DFT results

AlGa₂N₄Sc in Cmmm was studied in MACE-MPA-0 (machine-learned potential), where its G_Hill equals 107.6 GPa, its polycrystalline Young's modulus (Hill) equals 273.3 GPa, its Poisson's ratio (Voigt–Reuss–Hill average) equals 0.270, its aggregate compressional wave velocity V_P equals 7.814 km/s, its isotropic aggregate V_S equals 4.386 km/s and its elastic Debye temperature θ_D equals 676.2 K.

Within GGA-PBEsol, CrB-type BNi is found to have a V/N of 7.8 Å^3/atom. Measurements on it find a volume of 8.02 Å³/atom (diffraction).

Within GGA-PBEsol, cooperite (PtS) is found to have a G_Hill of 33.73 GPa, a polycrystalline Young's modulus (Hill) of 94.10 GPa, a single-crystal elastic constant C11 of 210.6 GPa, a single-crystal elastic constant C12 of 66.14 GPa and a single-crystal elastic constant C13 of 139.6 GPa.

Ba₂N in R3̄m (pressurized to 0.5 GPa) was studied in GGA-PBEsol, where its V/N equals 32.4 Å^3/atom. Measurements on Ba2N (R-3m) at ambient pressure find a volume of 35.03 Å³/atom (293 K, diffraction).

Within GGA-PBE, HfTi2C3 in P-3m1 is found to have a calculated band-gap energy of 0.00 eV.

AgAl₃ in P4/mmm (using the Ru₃Ag cell parameters) was studied in GGA-PBEsol, where its mean nearest-neighbour distance equals 2.688 Å and its average of the 12 shortest interatomic distances from the Al site equals 2.718 Å.

Within r2SCAN meta-GGA, ordered Hf₀.₅Ti₀.₅C in P4/nmm is found to have a bulk modulus B_0 of 247 GPa.

CMoN₂Ti₂ in I4mm was studied in GGA-PBEsol, where its formation enthalpy equals -1.12 eV atom⁻¹.

CaTl in R3̄m was studied in PET-OMAD-S (machine-learned potential), where its bulk modulus B_0 equals 35 GPa.

B2 CoAl in Pm-3m (-1% uniaxial strain along [001]) was studied in GGA-PBEsol, where its V/N equals 11.2 Å^3/atom.

NaSe₂Y in R3̄m (under biaxial strain of -2.4% in the (0001) plane) was studied in r2SCAN meta-GGA, where its calculated lowest direct bandgap equals 2.958 eV.

Within GGA-PBEsol, rock-salt SrTe (-1% axial strain in the [001] direction) is found to have a lowest optical phonon frequency at Γ (imaginary shown as negative) of 117.8 1/cm, a directionally averaged lattice thermal conductivity κ_L at 300 K of 9.754 W/mK, an in-plane (⊥ c) lattice thermal conductivity at 300 K of 9.223 W/mK, a lattice thermal conductivity κ_L along c at 300 K of 10.82 W/mK and a κ_l,avg (300 K, no isotope scattering) of 10.07 W/mK.

K4CdP2 in R-3m was studied in PET-MAD-S 1.6 (machine-learned potential), where its V/N equals 36.0 Å^3/atom.

CuAu-type In₀.₅Ga₀.₅P (under biaxial strain of +1.5% in the (001) plane) was studied in GGA-PBEsol, where its isotropic aggregate V_S equals 2.986 km/s and its elastic Debye temperature θ_D equals 348.0 K.

Within r2SCAN meta-GGA, rock-salt SY is found to have a density of states N(E) averaged over approximately E_F ± 0.2 eV of 0.445 states/eV per atom, a mean carrier speed at the Fermi energy of 8.948 10⁵ m/s, a G_Hill of 47.43 GPa, a polycrystalline Young's modulus (Hill) of 122.9 GPa, a single-crystal elastic constant C11 of 241.0 GPa and a single-crystal elastic constant C12 of 29.53 GPa. In the lab, SY (Fm-3m) shows a shear modulus of 48.9 GPa (from the elastic constants, on a single crystal), a Young's modulus of 125.5 GPa (single crystal, isotropic average of ultrasonic single-crystal elastic constants), a C11 of 250 GPa and a C12 of 20 GPa.

BaBr₂ in Pnma (using the BaCl₂ cell parameters) was studied in GGA-PBEsol (remark: doubtful), where its harmonic average of the effective mass of holes over crystal directions equals 0.827 m_0.